compound  symmetry  case  functional  remark  result  measured
Cu2GaBS4  I-4  -  mTASK  -  CBM effective mass 0.44 m₀  -
LaScPt2Zn  I-4m2  -  BEEF-vdW  -  mean atomic volume 21.5 A^3/atom  -
ZnS  I4/m  -  HSE  doubtful: it includes the strain energy of another functional's geometry  E_f -0.82 eV/atom  ZnS (phase not stated): formation enthalpy -48.5 kcal/mol, or -1.05 eV/atom (298 K)
In4Al2NSb5  Pm  -  GGA-PBEsol  without LO-TO splitting  ω_max(Γ) 477 cm^-1  -
Ca4Ta2O9  P6_3/m  -  SevenNet-l3i5 (machine-learned potential)  -  C44 39.22 GPa; Poisson's ratio (Voigt–Reuss–Hill average) 0.296; polycrystalline longitudinal sound velocity 5.577 km/s; polycrystalline shear wave velocity 3.001 km/s; Debye temperature derived from elastic moduli 410.9 K  -
Mg3PbSe4  I-42m  -  r²SCAN  doubtful: two programs disagree under PBEsol  harmonic mean of the directional hole effective masses 0.952 m₀  -
V2NbMoSi4  Pmm2  -  GGA-PBEsol  -  lowest zone-center optical phonon frequency (negative if imaginary) 99.71 cm^-1  -
Mg2Zn2SSe3  P3m1  -2% [11-20] uniaxial strain  GGA-PBEsol  without LO-TO splitting  ω_max(Γ) 369 cm^-1  -
Ni3B  R-3c  on the lattice of Ni3C  SevenNet-l3i5 (machine-learned potential)  without LO-TO splitting  ω_max(Γ) 727 cm^-1  -
GeSi7  R3  -  r²SCAN  metallic, and in good metals electrons carry most of the heat; the lattice part leaves out scattering by electrons, so may be too high  lowest zone-center optical phonon frequency (negative if imaginary) 141.0 cm^-1; Tr(κ_L)/3 at 300 K 21.81 W/m·K; basal-plane (⊥ c) lattice thermal conductivity at T = 300 K 21.22 W/m·K; c-axis κ_lat at 300 K 23.00 W/m·K; κ_l,avg (300 K, no isotope scattering) 23.18 W/m·K  -
ZrPd4Pt4  Cm  -  DFT-LDA  doubtful: it includes the strain energy of another functional's geometry  alloy formation enthalpy from the I4/mmm parent compounds ZrPt8 and ZrPd8 -20.61 meV/atom  -
Nb2Mo2CN2  Imm2  -  DFT-LDA  -  mean density of states in a window of roughly ±0.2 eV centred on E_F 0.429 states/eV per atom  -
γ-TeO2  -  -1.2% [100] uniaxial strain  MS0  -  mean atomic volume 16.0 A^3/atom  unstrained TeO2 (P212121): volume 15.23 Å³/atom (diffraction)
CsIrSe2  R-3m  -  GGA-PBEsol  -  C13 37.34 GPa; C33 77.96 GPa; C44 33.37 GPa; Poisson's ratio (Voigt–Reuss–Hill average) 0.263; polycrystalline longitudinal sound velocity 3.696 km/s; polycrystalline shear wave velocity 2.095 km/s  -
MgZn2S2Te  P3m1  -  GGA-PBEsol  -  bulk modulus B 59 GPa  -
KAgF2  P6_3/mmc  -  r²SCAN  -  mean atomic volume 16.4 A^3/atom  -
wurtzite GaN  -  -  SCAN  -  calculated lowest direct bandgap 2.220 eV  band gap 3.39 eV (2H, 300 K)
In5N2P3  R3m  -  PET-MAD-S 1.6+D3(BJ) (machine-learned potential)  without LO-TO splitting  ω_max(Γ) 548 cm^-1  -
YAuNiGe2  I-4m2  constrained to the YCuNiGe2 lattice  DFT-LDA  -  mean density of states in a window of roughly ±0.2 eV centred on E_F 0.376 states/eV per atom  -
CsRbK2ZnAs2  R3m  -  HSE  -  calculated energy gap 1.17 eV  -
hexagonal CdTe  -  (11-20)-plane biaxial strain: +2%  PBEsol+D3(BJ)  -  calculated energy gap 0.67 eV  CdTe (wurtzite, P63mc): band gap 1.53 eV (nanostructure, micro-photoluminescence)
KLiSnS2  C2/m  P = 4 GPa  PET-MAD-S 1.6+D3(BJ) (machine-learned potential)  -  lowest zone-center optical phonon frequency (negative if imaginary) 34.47 cm^-1  -
NiSi2P3  Imm2  +3% uniaxial strain along [100]  MACE-MPA-0 (machine-learned potential)  -  mean atomic volume 17.4 A^3/atom  -
Rh2O3(II)-type Ga2O3  -  +2% [001] uniaxial strain, lateral dimensions fixed  DD-r²SCANH  -  calculated energy gap 5.20 eV  unstrained Ga2O3 (β, monoclinic): band gap 4.8 eV (approximate)